Computed values

PBE gives La2Ni5Si4 (#69) a lattice constant a of 5.572 Å, a lattice constant b of 9.786 Å and a lattice constant c of 12.92 Å. HSE06@PBE gives alpha-Si3N4 a computed band gap of 6.10 eV. In the lab, it shows an optical gap of 5.6 eV (powder, diffuse reflectance edge). HSE06@PBE predicts that CuPt-ordered GaP0.5As0.5 (+1% uniaxial strain along [11-20]) has a computed smallest direct gap of 1.425 eV. When GaP0.5As0.5 (alloy, F-43m) is measured, the smallest direct gap is 2.04 eV (polycrystal, 1e+17 carriers per cm³, 300 K, electroreflectance). PET-OMat-S (machine-learned potential) gives PtAgCuNi (#47) (remark: without LO-TO splitting) a highest zone-center phonon of 236 cm-1. PBEsol predicts that La2TiFeO6 (R-3) (+1% biaxial strain in the (0001) plane) has a volume of 12.1 Å³/atom. rSCAN gives NbWGeSi3 (#38) a density of states within about 0.2 eV of the Fermi level of 0.247 states/eV per atom. PBE predicts that K6MnTe4 (#186) (spins ferromagnetic) (remark: doubtful: it includes the strain energy of another functional's geometry) has a formation energy of -0.91 eV/atom. r2SCAN gives ZrOs2 (P63/mmc) (-1.2% biaxial strain in the (0001) plane) a density of states within about 0.4 eV of the Fermi level of 0.815 states/eV per atom, an energy relative to the unstrained cell of 7.520 meV/atom and a mean in-plane stress, positive in tension of -6.022 GPa.